First-principles data

TiSi2O6 [C2], +3.6% uniaxial strain along [010], other dimensions held by DFT-r2SCAN -> computed band gap 4.78 eV
Ta5Ti2 [R-3m], -1% uniaxial strain along [11-20] by PET-MAD-S 1.6 (machine-learned potential) -> mean atomic volume 17.8 Å³/atom
CaCu6LaSc [P6/mmm] by PBEsol+U -> mean atomic volume 17.7 Å³/atom
GaNi2Y [P63/mmc] by DFT-HSE06 -> D(E) averaged from about 0.2 eV below to about 0.2 eV above E_F 0.407 states/eV per atom
Hg5ZnS2Te4 [Cm] by DFT (LDA) (remark: doubtful: it includes the strain energy of another functional's geometry) -> formation energy -0.21 eV per atom
Ni2O8Ti3 [C2/m] by DFT-r2SCAN -> formation energy -2.63 eV per atom
AuGa2Zn [Cmcm] by DFT-HSE06 -> D(E) averaged from about 0.2 eV below to about 0.2 eV above E_F 0.244 states/eV per atom
AgGaOS [P21/c] by DFT (LDA) -> mean atomic volume 17.0 Å³/atom
C7H8N4S [P21] by DD-RSH-CAM -> computed band gap 5.22 eV
GeSiO4 [P-421m] by DFT-PBEsol -> computed band gap 2.83 eV
Al3Ga3N2P4 [P3m1], -1.2% biaxial strain in the (11-20) plane by DFT-r2SCAN -> mean atomic volume 16.6 Å³/atom
ordered Ta0.25Nb0.75Ni2 [P3m1], -0.5% biaxial strain in the (10-10) plane by DFT-PBEsol -> mean atomic volume 12.4 Å³/atom
Mg3MnN2O [P4/mmm] by DFT-PBEsol -> v_t (polycrystal) 4.995 km s⁻¹, θ_D from elastic constants 744.4 K
Co3Ir2 [I4/mmm] by MVS -> net magnetization 1.20 Bohr magnetons per atom
Mo3NbSe6Te2 [P3m1], at 4 GPa by r²SCAN+D3(BJ) -> D(E) averaged from about 0.4 eV below to about 0.4 eV above E_F 0.275 states/eV per atom
PbSSrTe [R3m] by r²SCAN+rVV10 -> mean atomic volume 31.1 Å³/atom
Ag3Pt [Pm-3m] by DFT-HSE06 -> avg. Fermi velocity v_F 11.55 10⁵ m/s
Cu2MnNi5 [I4/mmm] by DFT-PBEsol -> computed band gap 0.00 eV
CTa [F-43m] by DFT (LDA) -> computed band gap 0.00 eV
K2BaCd2S4 [C2/m] by PET-MAD-S 1.6 (machine-learned potential) -> formation energy -1.39 eV per atom
Na2PdS2 [Cmc21] by PET-OMat-S (machine-learned potential) (remark: without LO-TO splitting) -> highest-frequency Γ mode without LO–TO splitting 319 cm^-1
AgFe2Mg3 [P4/mmm] by MACE-MPA-0 (machine-learned potential) -> mean atomic volume 16.3 Å³/atom
IrPt5TaW [Amm2] by DFT-r2SCAN -> θ_D from elastic constants 310.0 K
FeGeNa2S4 [C2], spins parallel by DFT-r2SCAN -> highest spin moment of any atom 3.257 μ_B
S6Ta3W [R3] by DFT-HSE06 -> D(E) averaged from about 0.2 eV below to about 0.2 eV above E_F 0.442 states/eV per atom
Ba2BiSbO6 [R-3], +1% biaxial strain in the (0001) plane by DFT-HSE06 -> cell parameter a 6.128 Å, cell length c 14.57 Å, mass density 7.372 g cm⁻³, average nearest-neighbor distance 2.191 Å, out-of-plane strain ε_⊥ for the (0001) orientation -0.915 % [experiment: unstrained Ba2BiSbO6 (R-3): a = 6.059, c = 14.781 Å (diffraction)]
n = 2 Ruddlesden–Popper Ba3Hf2S7 by vdW-DF (remark: doubtful: it includes the strain energy of another functional's geometry) -> formation energy -2.28 eV per atom
SrNiSb2O6 [R3] by r²SCANh -> highest spin moment of any atom 1.702 μ_B
Co4Ge [C2/c], spins ferromagnetic by DFT-r2SCAN -> cell parameter a 4.694 Å, cell length b 11.49 Å, cell length c 4.747 Å, mass density 9.027 g cm⁻³, average nearest-neighbor distance 2.359 Å, cell angle beta (conventional cell) 117.7 degrees
stannite Cu2S4SiZn by DFT-r2SCAN -> mass density 4.050 g cm⁻³, average nearest-neighbor distance 2.208 Å, cell parameter a 5.223 Å, cell length c 10.49 Å, average of the 4 shortest interatomic distances from the Zn site 2.354 Å [experiment: Cu2S4SiZn (β, orthorhombic): density 3.981 g/cm³ (180 K, X-ray density)]
Al7As6GaP2 [Pm], +2% biaxial strain in the (100) plane by GFN1-xTB (tight binding) -> strain-induced change in total energy 5.407 meV per atom, direction-averaged in-plane stress σ_ip (positive for tension) 1.955 GPa
Cs4PRb2Sb [P-6m2] by r²SCAN0 (remark: doubtful) -> computed lowest direct bandgap 1.515 eV